First-principles data

crystal & space group & case & functional & atomic volume [A^3/atom] & lab value \\
\hline
SrPbAsI & Pmm2 & P = 2 GPa & PBEsol & 40.9 & - \\
calcite (calcium carbonate) & - & - & PBE & 12.7 & volume = 12.25 Å³/atom (297 K, diffraction) \\
Pr2CuS4 & I4/mmm & P = 1 GPa & MACE-MPA-0 (machine-learned potential) & 21.4 & - \\
InBN2 & P3m1 & - & PBEsol & 10.3 & - \\
germanium telluride & F-43m & - & rev-vdW-DF2 & 37.8 & GeTe (Fm-3m): volume = 27.27 Å³/atom (diffraction) \\
Rb2MoO4 & C2/m & +2.25% uniaxial strain along [100] & PBE & 21.9 & unstrained Rb2MoO4 (C2/m): volume = 20.24 Å³/atom (diffraction) \\
Li2PbTiO4 & I-4m2 & - & PET-OMat-S+D3(BJ) (machine-learned potential) & 12.4 & - \\
stannite Cu2CdSnSe4 & I-42m & - & PBE & 25.3 & volume = 24.26 Å³/atom (diffraction) \\